Computed values

r²SCAN gives YIn4N5 in I4/m (+0.75% equibiaxial strain in (001)) a lattice parameter a of 7.460 Å, a c lattice constant of 4.744 Å, a density of 7.776 g/cm³, a mean nearest-neighbor separation of 2.301 Å, a min. In–1NN distance of 2.285 Å and a maximum first-shell bond length around indium of 2.380 Å.

PBEsol gives In2Ga2P3Sb in Cmm2 a lattice parameter a of 8.175 Å, a unit-cell edge length b of 8.248 Å, a c lattice constant of 5.858 Å, a density of 4.908 g/cm³ and a mean nearest-neighbor separation of 2.466 Å.

PBE+D3(BJ) gives FeTaP2I2 in P-6m2 a lattice parameter a of 3.430 Å, a c lattice constant of 12.00 Å, a density of 7.503 g/cm³, a mean nearest-neighbor separation of 2.545 Å, a min. Fe–1NN distance of 2.281 Å and a maximum first-shell bond length around iron of 2.281 Å.

r²SCAN gives Si8C7Ge in Pm (-1.2% uniaxial strain parallel to [001]) a lattice parameter a of 5.551 Å, a unit-cell edge length b of 3.141 Å, a c lattice constant of 10.51 Å, a density of 3.508 g/cm³, a mean nearest-neighbor separation of 1.900 Å and a min. Ge–1NN distance of 2.175 Å.

LDA gives ordered InP0.5As0.5 in Pmn21 a lattice parameter a of 4.198 Å, a unit-cell edge length b of 8.402 Å, a c lattice constant of 5.918 Å, a density of 5.338 g/cm³ and a mean nearest-neighbor separation of 2.546 Å.

PBE gives Bi3V3N8 in Pm a lattice parameter a of 8.030 Å, a unit-cell edge length b of 3.326 Å, a c lattice constant of 9.221 Å, a density of 6.054 g/cm³, a mean nearest-neighbor separation of 1.920 Å and an interaxial angle β in the conventional cell of 96.71 degrees.

PBEsol predicts that RuCo in P3m1 (+1% equibiaxial strain in (0001)) has a lattice parameter a of 2.640 Å, a c lattice constant of 16.03 Å, a density of 10.98 g/cm³, a mean nearest-neighbor separation of 2.496 Å, a min. Co–1NN distance of 2.423 Å and a maximum first-shell bond length around cobalt of 2.640 Å.

PBE gives honeycomb Na2IrO3 (+2.25% uniaxial strain parallel to [100]) a lattice parameter a of 5.664 Å, a unit-cell edge length b of 9.493 Å, a c lattice constant of 5.623 Å, a density of 6.682 g/cm³, a mean nearest-neighbor separation of 2.143 Å and a min. Ir–1NN distance of 2.057 Å. In experiments on Na2IrO3 (C2/m), a = 5.43, b = 9.4, c = 5.61 Å (single crystal, single-crystal XRD, on the paper's own axes).

PBEsol gives Pb3ZrTi2O9 in Pmm2 (+2% biaxial strain in the (001) plane) a lattice parameter a of 4.037 Å, a unit-cell edge length b of 12.01 Å, a c lattice constant of 4.159 Å, a density of 7.848 g/cm³, a mean nearest-neighbor separation of 2.028 Å and a min. Ti–1NN distance of 1.759 Å.

PBEsol predicts that Sn2PO4Cl in Ama2 (-1.6% equibiaxial strain in (001)) has a lattice parameter a of 12.87 Å, a unit-cell edge length b of 8.750 Å, a c lattice constant of 4.804 Å, a density of 4.517 g/cm³, a mean nearest-neighbor separation of 1.883 Å and a min. O–1NN distance of 1.536 Å. In the lab, Sn2PO4Cl (Ama2) shows a = 13.52, b = 8.673, c = 4.74 Å (diffraction, on the paper's own axes).

PBE predicts that SrTi2HfO6 in R32 (external pressure of 3 GPa) has a lattice parameter a of 5.570 Å, a c lattice constant of 13.05 Å, a density of 6.504 g/cm³, a mean nearest-neighbor separation of 2.022 Å, a min. Hf–1NN distance of 2.041 Å and a maximum first-shell bond length around hafnium of 2.041 Å.

PBE predicts that Co3PtSi4 in R3 has a lattice parameter a of 6.413 Å, a c lattice constant of 7.959 Å, a density of 8.509 g/cm³, a mean nearest-neighbor separation of 2.364 Å, a min. Pt–1NN distance of 2.436 Å and a maximum first-shell bond length around platinum of 2.806 Å.

PBE predicts that ordered Hf0.25Zr0.75O2 in P-4m2 (-2.4% uniaxial strain parallel to [001]) has a lattice parameter a of 3.618 Å, a c lattice constant of 10.26 Å, a density of 7.171 g/cm³, a mean nearest-neighbor separation of 2.084 Å, a min. Hf–1NN distance of 2.084 Å and a maximum first-shell bond length around hafnium of 2.084 Å.

PBE gives ordered Mg0.5Zn0.5O in R3m (+1% equibiaxial strain in (0001)) a lattice parameter a of 3.303 Å, a c lattice constant of 15.80 Å, a density of 4.060 g/cm³, a mean nearest-neighbor separation of 1.998 Å, a min. O–1NN distance of 1.996 Å and a maximum first-shell bond length around oxygen of 2.022 Å.

PBE+U gives Ba2GdRu4Ge16 in I4/mmm a lattice parameter a of 6.547 Å and a c lattice constant of 22.57 Å.

PBEsol predicts that IrRh2Al3 in C2/m (-1.2% equibiaxial strain in (001)) has a lattice parameter a of 8.332 Å, a unit-cell edge length b of 5.879 Å, a c lattice constant of 6.709 Å, a density of 10.19 g/cm³, a mean nearest-neighbor separation of 2.548 Å and a min. Rh–1NN distance of 2.548 Å.